{"formula": "AgCuAu", "sg": "I4mm", "xc": "PET-OMAD-S (machine-learned potential)", "mean atomic volume [Å³ per atom]": 15}
{"formula": "Sn3GeO8", "sg": "Cm", "xc": "optB88-vdW", "mean atomic volume [Å³ per atom]": 14}
{"formula": "PbSi2Ge3", "sg": "Cm", "case": "+2.25% biaxial strain in the (100) plane", "xc": "DFT (PBEsol)", "mean atomic volume [Å³ per atom]": 25}
{"formula": "rutile IrO2", "case": "-2% uniaxial strain along [001]", "measured": "unstrained IrO2 (P42/mnm): volume = 10.68 Å³/atom (diffraction)", "xc": "DFT (LDA)", "mean atomic volume [Å³ per atom]": 10}
{"formula": "SiSn", "sg": "P63mc", "xc": "GFN1-xTB (tight binding)", "mean atomic volume [Å³ per atom]": 28}
{"formula": "CoCu", "sg": "P-6m2", "case": "+1.5% biaxial strain in the (10-10) plane", "xc": "DFT (LDA)", "mean atomic volume [Å³ per atom]": 11}
{"formula": "Ag3AsS3", "sg": "R3c", "measured": "volume = 21.03 Å³/atom (300 K, diffraction)", "xc": "PET-OMat-S (machine-learned potential)", "mean atomic volume [Å³ per atom]": 23}
{"formula": "TaC", "sg": "F-43m", "measured": "TaC (Fm-3m): volume = 11.04 Å³/atom (diffraction)", "xc": "SCAN", "mean atomic volume [Å³ per atom]": 14}
{"formula": "alpha-Sn", "measured": "volume = 34.19 Å³/atom (diffraction)", "xc": "DFT (PBE)", "mean atomic volume [Å³ per atom]": 37}
{"formula": "CdSiSeTe2", "sg": "R3m", "xc": "DFT (LDA)", "mean atomic volume [Å³ per atom]": 25}
{"formula": "Tl2SnCl6", "sg": "Fm-3m", "case": "-0.8% biaxial strain in the (110) plane", "measured": "unstrained Tl2SnCl6 (Fm-3m): volume = 27.53 Å³/atom (diffraction)", "xc": "DFT (PBE)", "mean atomic volume [Å³ per atom]": 30}
{"formula": "FeB-type TiSi", "sg": "Pnma", "case": "+2% biaxial strain in the (100) plane", "xc": "DFT (LDA)", "mean atomic volume [Å³ per atom]": 14}
{"formula": "BeCd2HgTe4", "sg": "Pm", "case": "+0.75% biaxial strain in the (010) plane", "xc": "PET-MAD-S 1.6 (machine-learned potential)", "mean atomic volume [Å³ per atom]": 32}
{"formula": "PtGe", "sg": "F-43m", "measured": "PtGe (Pnma): volume = 16.08 Å³/atom (diffraction)", "xc": "PET-MAD-S 1.6 (machine-learned potential)", "mean atomic volume [Å³ per atom]": 22}
{"formula": "AuCuI2", "sg": "R3m", "case": "at 1.5 GPa", "xc": "PET-OMat-S (machine-learned potential)", "mean atomic volume [Å³ per atom]": 30}
{"formula": "Pb3Zr2TiO9", "sg": "Pm", "case": "-0.8% biaxial strain in the (010) plane", "xc": "DFT (r2SCAN)", "mean atomic volume [Å³ per atom]": 14}